First-principles data

| formula | space group | system | experiment | method | remark | result |
|---|---|---|---|---|---|---|
| rock-salt LaSb | Fm-3m | Hf substituting for La, 1 in 16 | - | PBE | - | DOS within ~0.4 eV of E$_F$ 0.199 states/eV per atom |
| AlN | Fm-3m | (110) surface, 22.9 Å film | bulk AlN (phase not stated): band gap 6.2 eV (extrapolated to 0 K, Varshni fit) | PBE+D4 | - | calculated E$_{gap}$ 1.27 eV |
| ZrAl3 | C2/m | Zn substituting for Al (site 3 of 3), 1 in 24 | - | PBEsol | - | DOS within ~0.4 eV of E$_F$ 0.262 states/eV per atom |
| cubic germanium(IV) nitride | I$\bar{4}$3d | - | Ge3N4 (phase not stated): formation enthalpy -61.9 kJ/mol (298 K) | PBE | - | heat of formation 0.08 eV per atom |
| CsLiSO4 | P63 | Rb substituting for Cs, 1 in 4 | - | MACE-MPA-0 (machine-learned potential) | - | substitution energy 0.01 eV |
| triclinic SnSiGe$_2$ | P1 | neutral germanium-on-silicon antisite (site 3 of 3), vs. pure elements, 24 atoms/cell | - | MACE-MPA-0 (machine-learned potential) | - | formation energy -0.12 eV |
| rhombohedral FeNiHfTiO$_6$ | R3 | - | - | PBE | doubtful | DOS within ~0.4 eV of E$_F$ 0.750 states/eV per atom; spin polarization near E$_F$ -30.34 % |
| trigonal Nb$_3$C$_2$I | P$\bar{3}$m1 | - | - | PBEsol | - | lattice parameter along the a axis 3.246 Å; c lattice constant 9.445 Å |
| B19 TiAu martensite (110) | - | 7.3 Å thick layer | - | EAM (force field) | - | surface energy σ 1.23 J m⁻² |
| triclinic GaAlN$_2$ | P1 | - | - | r2SCAN | - | lattice parameter along the a axis 3.146 Å; unit-cell parameter b 5.095 Å; c lattice constant 8.314 Å |
| orthorhombic SnGe$_2$SiO$_8$ | Cmm2 | - | - | PBE | - | lattice parameter along the a axis 6.313 Å; unit-cell parameter b 6.433 Å; c lattice constant 5.899 Å |
| triclinic AlInGaAs$_3$ | P1 | - | - | WC | doubtful: it includes the strain energy of another functional's geometry | heat of formation -0.31 eV per atom |
| tetragonal BaCaSn$_2$O$_6$ | I$\bar{4}$2m | - | - | MACE-MPA-0+D3(BJ) (machine-learned potential) | - | cell volume per atom 13.6 Å³ per atom |
| ScIn3 | - | (111) film, about 13 Å thick, with Mg for the outermost In | - | PBE | - | work function φ 3.78 eV |
| WTiTeSe$_3$ | - | isolated sheet | - | PBE | - | DOS within ~0.4 eV of E$_F$ 0.583 states/eV per atom; E$_{mix}$ (reference: WTiTe$_4$ and WTiSe$_4$ sheets of the same type) -5.400 meV atom⁻¹ |
| orthorhombic PdNiGe | Pmn2$_1$ | neutral palladium vacancy defect (site 2 of 2), cell size N$_{atoms}$ = 24 | - | r2SCAN | - | DOS within ~0.4 eV of E$_F$ 0.403 states/eV per atom |
| Pb2SSe | Pmn21 | (100) surface, 8.6 Å film | bulk PbS0.5Se0.5 (alloy, Fm-3m): band gap 0.33 eV (300 K) | rSCAN | - | calculated E$_{gap}$ 1.26 eV |
| trigonal MgZnSe$_2$ (11$\bar{2}$0) | P3m1 | 6.2 Å thick layer | - | MACE-MPA-0 (machine-learned potential) | - | surface energy σ 0.37 J m⁻² |
| monoclinic In$_2$Ga$_2$As$_3$Sb | Pm | neutral arsenic-on-gallium antisite (next to 4 As), cell size N$_{atoms}$ = 32 | - | PBE | - | calculated highest occupied to lowest unoccupied eigenvalue gap 0.000 eV |
| triclinic Ga$_3$Al$_3$AsSb$_5$ | P1 | selenium-on-antimony substitution (site 3 of 5), 1 in every 10 substituted | - | LDA | - | calculated highest occupied to lowest unoccupied eigenvalue gap 0.000 eV |
| tetragonal SnSi$_2$ (100) | I4$_1$/amd | 8.2-Å-thick slab passivated with hydrogen | - | HSEsol | - | ionization potential 4.81 eV |
| ZrSn2S6 | - | sheet | - | rSCAN | - | effective mass of electrons 0.73 m₀ |
| 2H-ScCuO$_2$ | P6$_3$/mmc | - | volume 12.78 Å³/atom (200 K, diffraction) | rigid-ion Morse (force field) | - | cell volume per atom 12.7 Å³ per atom |
| Al4SbAs3 | P-43m | - | - | HSE06@PBE | - | calculated E$_{gap}$ 1.36 eV |